{"compound": "ReOF2", "space_group": "C2/m, #12", "system": "two-dimensional (2D) nanosheet, 1-layer slab", "method": "HSE06", "work function Φ [eV]": 7.3}
{"compound": "(11-20)-oriented V4GaGeC2 surface", "space_group": "P-6m2, #187", "system": "t_film = 5.9 Å", "method": "HSE06", "work function Φ [eV]": 4.0}
{"compound": "AgBrCl", "system": "Vac_Ag^× center in a sheet, supercell of 36 atoms", "method": "r2SCAN+D3(BJ)-ATM", "remark": "doubtful", "work function Φ [eV]": 6.6}
{"compound": "(110)-oriented Mg2AuSn surface", "space_group": "P4/mmm, #123", "system": "t_film = 6.9 Å", "method": "MS-B86bl", "work function Φ [eV]": 4.0}
{"compound": "BaSi2", "system": "(010)-cut slab, ~8 Å thick, outermost Ba replaced by Sr", "method": "SCAN+rVV10", "work function Φ [eV]": 3.9}
{"compound": "(10-10)-oriented ScTiIr surface", "space_group": "P-62m, #189", "system": "t_film = 9.4 Å", "method": "r2SCAN", "work function Φ [eV]": 3.4}
{"compound": "Sc6Sn2O", "system": "(0001)-cut slab, slab thickness of about 10 Å, indexed in the ordered cell, Sc atoms nearest the surface replaced with Ga", "method": "optB88-vdW", "work function Φ [eV]": 4.1}
{"compound": "(10-10)-oriented PdNiIn3 surface", "space_group": "P-3m1, #164", "system": "t_film = 7.7 Å", "method": "LDA", "work function Φ [eV]": 4.4}
{"compound": "Hf2TiSe4Te2", "system": "Vac_Hf^× center (next to 3 Se and 3 Te) in a sheet, supercell of 27 atoms", "method": "LDA", "remark": "doubtful", "work function Φ [eV]": 5.6}
{"compound": "RhZn2Ga", "space_group": "P63/mmc", "system": "(0001) surface, 11.9 Å film", "method": "PBEsol", "work function Φ [eV]": 4.3}
{"compound": "(001)-oriented Na2IrO4 surface", "space_group": "C2/m, #12", "system": "t_film = 15.7 Å", "method": "vdW-DF-cx", "work function Φ [eV]": 4.2}
{"compound": "(11-20)-oriented Pt3Ni4 surface", "space_group": "R-3m, #166", "system": "t_film = 4.0 Å", "method": "r2SCAN", "work function Φ [eV]": 4.6}
{"compound": "(001)-oriented BaIr4Ge6 surface", "space_group": "I-42m, #121", "system": "t_film = 13.4 Å", "method": "HSE06", "work function Φ [eV]": 3.9}
{"compound": "(10-11)-oriented RuIr2Co2 surface", "space_group": "R-3m, #166", "system": "t_film = 9.1 Å", "method": "r2SCAN+rVV10", "work function Φ [eV]": 5.0}
{"compound": "2H-TaS2", "space_group": "P63/mmc", "system": "sheet, 2 layers", "method": "r2SCAN+D3(BJ)", "work function Φ [eV]": 6.1, "lab value": "TaS2 (P63/mmc): work function = 5.6 eV"}
{"compound": "(110)-oriented Sc5PtNi4 surface", "space_group": "P4/mmm, #123", "system": "t_film = 8.9 Å", "method": "WC", "work function Φ [eV]": 3.0}
{"compound": "(010)-oriented VMo3 surface", "space_group": "Immm, #71", "system": "t_film = 10.9 Å", "method": "N12", "work function Φ [eV]": 4.3}
{"compound": "WTi2O6", "system": "(10-10)-cut slab, slab thickness of about 13 Å, indexed in the ordered cell, Ti atoms nearest the surface replaced with V", "method": "HISS", "remark": "doubtful: this k-mesh is coarse for a metal", "work function Φ [eV]": 3.7}
{"compound": "(001)-oriented PdNi2P surface", "space_group": "Cmcm, #63", "system": "t_film = 13.0 Å", "method": "r2SCAN", "work function Φ [eV]": 4.1}
{"compound": "NbAu", "space_group": "P4/mmm", "system": "(110) surface, 10.0 Å film", "method": "mBEEF", "work function Φ [eV]": 4.4}
{"compound": "Nb2TiSe6", "space_group": "C2/m", "system": "sheet, 2 layers", "method": "r2SCAN+rVV10", "work function Φ [eV]": 5.2}
{"compound": "ScNbN2", "space_group": "P63/mmc", "system": "(11-20) surface, 4.6 Å film", "method": "r2SCAN", "work function Φ [eV]": 3.3}
{"compound": "(110)-oriented Heusler HfPd2Sn surface", "space_group": "Fm-3m, #225", "system": "t_film = 4.6 Å", "method": "optB88-vdW", "work function Φ [eV]": 4.4}
{"compound": "(100)-oriented SrPtGa3 surface", "space_group": "I4mm, #107", "system": "t_film = 13.1 Å", "method": "HSE06", "work function Φ [eV]": 3.8}